Q: What does r2SCAN+D3(BJ) give for AuSbS2 (P-1)?
A: The calculated widest gap near the Fermi level is 1.415 eV and the calculated gap between filled and empty levels is 1.415 eV.

Q: What does RS-DDH give for BaGeP2 (I-42d)?
A: The calculated widest gap near the Fermi level is 1.095 eV and the calculated gap between filled and empty levels is 1.095 eV.

Q: What does HSE06 give for neutral sulfur on the copper site in Ba2ThCu2S5 (C2/m) (30-atom supercell)?
A: The calculated widest gap near the Fermi level is 1.111 eV, the calculated gap between filled and empty levels is 0.534 eV, the net spin moment of the cell is 1 μB and the largest spin moment on one atom is 0.220 μB.
In experiments on undoped Ba2ThCu2S5 (C2/m), the band gap is 1.86 eV (single crystal, single-crystal optical measurement).

Task: estimate the RS-DDH+SOC result for In2Al3PAs4 (I-4m2).
Answer: calculated widest gap near the Fermi level 1.535 eV and calculated gap between filled and empty levels 1.535 eV

Task: estimate the HSE06 result for SrScAgSeTe2 (Cmcm).
Answer: calculated widest gap near the Fermi level 1.314 eV and calculated gap between filled and empty levels 1.314 eV

Q: What does HSE06 give for a substitutional antimony impurity at the zinc site (site 1 of 2) in CdZn3Se4 (P-4m2) (8.33% Sb doping)?
A: The calculated widest gap near the Fermi level is 0.811 eV and the calculated gap between filled and empty levels is 0.000 eV.
Experimentally, CdZn3Se4 (alloy, F-43m) has a band gap of 2.46 eV (film, 15 K, photoluminescence).

Q: What does PBEsol give for a neutral Se-on-Te antisite (site 1 of 3) in Cd8SSe2Te5 (Pmm2) (32-atom cell)?
A: The calculated widest gap near the Fermi level is 0.305 eV and the calculated gap between filled and empty levels is 0.305 eV.

Q: What does B3PW91 give for Bi2Se3O10 (C2/c)?
A: The calculated widest gap near the Fermi level is 5.433 eV and the calculated gap between filled and empty levels is 5.433 eV.

Task: estimate the WC result for Y15RuO24 (R-3).
Answer: calculated widest gap near the Fermi level 1.811 eV and calculated gap between filled and empty levels 0.000 eV

Q: What does DD-r2SCANH give for andalusite (Al2SiO5)?
A: The calculated widest gap near the Fermi level is 9.135 eV and the calculated gap between filled and empty levels is 9.135 eV.
Measurements on Al2SiO5 (Pnnm) find a band gap of 9.2 eV (andalusite, 300 K, normal-incidence specular reflectance).

Task: estimate the BLYP result for galena (PbS) (Fm-3m).
Answer: calculated widest gap near the Fermi level 0.597 eV and calculated gap between filled and empty levels 0.597 eV
When it is measured, the band gap is 0.41 eV (cubic, 298 K).

Task: estimate the HSE06 result for zinc-blende gallium phosphide (F-43m).
Answer: calculated widest gap near the Fermi level 2.269 eV and calculated gap between filled and empty levels 2.269 eV
Experiment gives it a band gap of 2.24 eV (sphalerite, 298 K).